DFT results

We ran MACE-MPA-0 (machine-learned potential) on Ni3CuBi2 [No. 187] and found that its energy of formation is 0.26 eV per atom.

When HfSnSi2O8 [No. 119] is calculated with DFT (PBEsol), the energy of formation is -2.72 eV per atom.

When ordered Ru3Ge0.5Si0.5 [No. 166] is calculated with WC (remark: doubtful: it includes the strain energy of another functional's geometry), the energy of formation is 0.08 eV per atom.

We ran MS2 on Ti3TaCo8 [R3m] (remark: doubtful: it includes the strain energy of another functional's geometry) and found that its energy of formation is -0.32 eV per atom.

We ran AM05 on Pd3PtGe2Si2 [No. 6] and found that its energy of formation is -0.56 eV per atom.

We ran WC on TiNbMoSi6 [No. 3] (remark: doubtful: it includes the strain energy of another functional's geometry) and found that its energy of formation is -0.60 eV per atom.

When monoclinic Li2TiO3 is calculated with RPBE (remark: doubtful: it includes the strain energy of another functional's geometry), the energy of formation is -2.51 eV per atom. When it is measured, the formation enthalpy is -1671 kJ/mol (298.15 K, National Bureau of Standards selected value).

We ran DFT (PBEsol) on Pb3V2O7 [No. 139] and found that its energy of formation is -1.78 eV per atom.

We ran r2SCAN meta-GGA on B3PAsSb [No. 156] (remark: doubtful: it includes the strain energy of another functional's geometry) and found that its energy of formation is 0.02 eV per atom.

When Ta5B6 [No. 65] is calculated with SevenNet-0 (machine-learned potential), the energy of formation is -0.82 eV per atom.

When ordered Cd0.5Zn0.5Te [No. 166] is calculated with r2SCAN meta-GGA, the energy of formation is -0.30 eV per atom.

We ran PET-OMat-S+D3(BJ) (machine-learned potential) on YAlSe3 [No. 167] and found that its energy of formation is -1.22 eV per atom.

When YMn3Nb3Ge6 [P6mm] is calculated with MACE-MPA-0 (machine-learned potential), the energy of formation is -0.33 eV per atom.

When ordered Ta0.5Nb0.5Bi [No. 7] is calculated with WC (remark: doubtful: it includes the strain energy of another functional's geometry), the energy of formation is 0.45 eV per atom.

We ran DFT (PBEsol) on YSc3GaN5 [R3m] and found that its energy of formation is -1.61 eV per atom.

We ran DFT (PBEsol) on Pb3HfTi2O9 [No. 8] and found that its energy of formation is -2.49 eV per atom.

When Li2BaMgP2O8 [P-3m1] is calculated with SevenNet-0+D3(BJ) (machine-learned potential), the energy of formation is -2.66 eV per atom.

We ran optB88-vdW on TaW2MoS8 [No. 25] and found that its energy of formation is -1.11 eV per atom.

We ran PBE+D4 on In2SeS [P-3m1] and found that its energy of formation is -0.56 eV per atom.

When Sc5In2N7 [No. 139] is calculated with RPBE (remark: doubtful: it includes the strain energy of another functional's geometry), the energy of formation is -1.29 eV per atom.

When HfWC2 [No. 25] is calculated with revTPSS, the energy of formation is -0.17 eV per atom.

When CaCuH3 [No. 221] is calculated with r2SCAN meta-GGA, the energy of formation is -0.36 eV per atom.

When SbAgSn2Al2 [P-6m2] is calculated with DFT (PBE), the energy of formation is 0.17 eV per atom.

When NiAs-type ZrTe is calculated with r2SCAN meta-GGA, the energy of formation is -0.96 eV per atom.